{"compound": "Li3InH", "space_group": "Pm-3m", "method": "DFT-PBE", "volume [Å^3/atom]": 14}
{"compound": "CsNaAs2", "space_group": "C2221", "method": "r2SCAN+rVV10", "volume [Å^3/atom]": 32}
{"compound": "YSc2SbTe2", "space_group": "P63/mmc", "method": "DFT-r2SCAN", "volume [Å^3/atom]": 27}
{"compound": "KNbO3", "space_group": "C2/m", "method": "DFT-r2SCAN", "volume [Å^3/atom]": 16, "experimental value": "KNbO3 (P4mm): volume 12.98 Å³/atom (diffraction)"}
{"compound": "Na2CO3", "space_group": "C2", "method": "DFT-r2SCAN", "volume [Å^3/atom]": 11, "experimental value": "Na2CO3 (C2/m): volume 11.52 Å³/atom (diffraction)"}
{"compound": "Nb3Ir", "space_group": "Pm-3n", "method": "DFT-r2SCAN", "volume [Å^3/atom]": 17, "experimental value": "volume 16.92 Å³/atom (diffraction)"}
{"compound": "BeSb2", "space_group": "I41/amd", "method": "r2SCAN+rVV10", "volume [Å^3/atom]": 26}
{"compound": "Y2(CO3)2(SO4)", "space_group": "Fdd2", "method": "DFT-r2SCAN", "volume [Å^3/atom]": 12}
{"compound": "CsInSnTe4", "space_group": "I-4", "method": "DFT-r2SCAN", "volume [Å^3/atom]": 44}
{"compound": "PbCr2S4", "space_group": "P2/m", "method": "r2SCAN+rVV10", "volume [Å^3/atom]": 21}
{"compound": "CsAlO2", "space_group": "Immm", "method": "DFT-r2SCAN", "volume [Å^3/atom]": 21, "experimental value": "CsAlO2 (Fd-3m): volume 16.60 Å³/atom (diffraction)"}
{"compound": "Re2AlSi", "space_group": "P4mm", "method": "DFT-r2SCAN", "volume [Å^3/atom]": 14}
{"compound": "ScNi2B2C", "space_group": "I4/mmm", "method": "DFT-r2SCAN", "volume [Å^3/atom]": 10}
{"compound": "K2TlAsS3", "space_group": "P213", "method": "DFT-PBEsol", "volume [Å^3/atom]": 29}
{"compound": "CaMgZr2N4", "space_group": "R-3m", "method": "DFT-PBEsol", "volume [Å^3/atom]": 12}
{"compound": "Li2IrSi", "space_group": "F-43m", "method": "DFT-PBEsol", "volume [Å^3/atom]": 12}
{"compound": "BOF", "space_group": "Pmn21", "method": "DFT-r2SCAN", "volume [Å^3/atom]": 9}
{"compound": "CoTi2S4", "space_group": "Fd-3m", "method": "DFT-PBEsol", "volume [Å^3/atom]": 17}
{"compound": "SrGaSi", "space_group": "Pmmm", "method": "DFT-r2SCAN", "volume [Å^3/atom]": 24}
{"compound": "Cs2GeI2Br2", "space_group": "Fmm2", "method": "r2SCAN+rVV10", "volume [Å^3/atom]": 42}
{"compound": "K2LiAlH3F3", "space_group": "R-3m", "method": "r2SCAN+rVV10", "volume [Å^3/atom]": 12}
{"compound": "BaPtBi", "space_group": "P213", "method": "r2SCAN+rVV10", "volume [Å^3/atom]": 32}
{"compound": "SrHgSn", "space_group": "P63mc", "method": "DFT-r2SCAN", "volume [Å^3/atom]": 29}
{"compound": "ZrCl", "space_group": "P-3m1", "method": "vdW-DF3-opt2", "volume [Å^3/atom]": 22, "experimental value": "ZrCl (R-3m): volume 22.37 Å³/atom (diffraction)"}